Simulation summary

We ran DFT-r2SCAN on Mn1 Nb1 Sb1 [P4/nmm] and found that its E_compound − E_competing phases is 18 meV/atom and its DOS at the Fermi level is 0.33 per eV per atom.
When Ga1 N1 Ti2 [P6₃/mmc] is calculated with DFT-r2SCAN, the shear modulus is 120 GPa and the tensile modulus is 292 GPa.
We ran DFT-r2SCAN on KPtSi [P63/mmc] and found that its total magnetic moment per atom is 0.00 Bohr magnetons per atom.
When Co4 Sb2 Si1 [P6₃/mmc] is calculated with DFT-r2SCAN, the V/N is 14.4 Å^3/atom.
We ran DFT-r2SCAN on Ni4 Pr1 Ru1(110) [Cmmm] and found that its specific surface energy is 1.85 J m⁻².
We ran HSE06+D3 on CdIn2SnAs4 [I-42m] and found that its total magnetic moment per atom is 0.00 Bohr magnetons per atom.
We ran DD-RSH-CAM with spin-orbit coupling on Rb2CaZn2Si2H10 [P-1] and found that its calculated energy gap is 4.87 eV.
When indium vanadate [Pnma] is calculated with r2SCAN+rVV10, the V/N is 13.5 Å^3/atom. As measured, InVO4 (Cmcm) has a volume of 13.53 Å³/atom (diffraction).
When Ba2 Hf1 N4 Zr1 [I-4] is calculated with DFT-r2SCAN, the calculated energy gap is 2.65 eV.
When In2 N4 Na1 Sb1 [Pmn2₁] is calculated with r2SCAN+rVV10, the V/N is 15.4 Å^3/atom.
We ran DFT-r2SCAN on Ba4 Cu1 Mn1 Rh4 [P2/m] and found that its V/N is 32.0 Å^3/atom.
When Mg2 S4 Sn1(100) [Pnma] is calculated with DFT-r2SCAN, the specific surface energy is 0.45 J m⁻².